Calculated properties

formula	symmetry	expt.	method	volume [Å³ per atom]
hexagonal B$_4$Ir$_3$Sc	P6$_3$/m	volume = 10.69 Å³/atom (diffraction)	r2SCAN+rVV10	10.7
monoclinic AuKMoO$_4$	C2/c	-	r2SCAN+rVV10	18.3
monoclinic GeNaO$_5$Sb	C2/c	volume = 12.40 Å³/atom (diffraction)	HSE06	12.4
hexagonal BaBrHS	P6$_3$mc	-	r2SCAN+rVV10	28.9
rhombohedral Ba$_2$Cu$_4$Li$_5$	R3m	-	r²SCAN	25.1
BaNiIn2	Cmcm	-	r²SCAN	26.8
rhombohedral HgPbS$_2$	R$\bar{3}$m	-	r²SCAN	23.7
CsSn2Br5	Ima2	CsSn2Br5 (I4/mcm): volume = 34.36 Å³/atom (diffraction)	r2SCAN+rVV10	34.0
triclinic Be$_{18}$F$_3$NbO$_{22}$W	P1	-	r²SCAN	8.1
Sr2ZnO2I2	C2/m	-	r2SCAN+rVV10	24.3
TaNbSe2S4	P21/m	-	r2SCAN+rVV10	19.9
rhombohedral BiI$_3$	-	volume = 42.23 Å³/atom (diffraction)	r2SCAN+D4	44.2
rhombohedral BrClZr	R3m	-	r2SCAN+rVV10	23.1
tetragonal HfNRe$_2$	I4/mmm	-	r²SCAN	13.5
tetragonal Cd$_2$HgPd	I4/mmm	-	PBE	19.6
rhombohedral Al$_4$C$_3$	R$\bar{3}$m	volume = 11.42 Å³/atom (diffraction)	r²SCAN	11.5
monoclinic Ba$_2$O$_6$PoTh	P2$_1$/c	-	r²SCAN	17.6
hexagonal BSiY	P6$_3$/mmc	-	r²SCAN	15.1
BiGeSBr3	P3m1	-	r2SCAN+D4	30.0
orthorhombic ClLuS	Pmmn	-	r2SCAN+D4	25.5
monoclinic Ga$_3$Pd$_7$	C2/m	-	r²SCAN	14.7
AgNbBr6	R-3	-	r2SCAN+rVV10	28.0
hexagonal NbRu$_3$Y$_2$	P6$_3$/mmc	-	r²SCAN	18.6
triclinic Bi$_2$O$_{13}$Te$_5$	P$\bar{1}$	-	r2SCAN+rVV10	15.7
tetragonal CaNi$_2$P$_2$	I4/mmm	-	r2SCAN+rVV10	14.0
monoclinic S$_2$Sb	C2/m	-	r2SCAN+rVV10	23.3
tetragonal Ga$_2$Hg$_2$Sr	I4/mmm	-	PBEsol	23.4
hexagonal CaNi$_2$P$_2$Sr	P$\bar{6}$m2	-	r²SCAN	18.8
LaYSi2	Cmcm	-	r²SCAN	23.8
Cs3InF6	Fm-3m	-	r²SCAN	23.0
monoclinic IRaTe	P2$_1$/c	-	r2SCAN+rVV10	42.0
trigonal Be$_2$F$_5$Rb	P321	Be2F5Rb (P1): volume = 14.31 Å³/atom (diffraction)	r²SCAN	14.5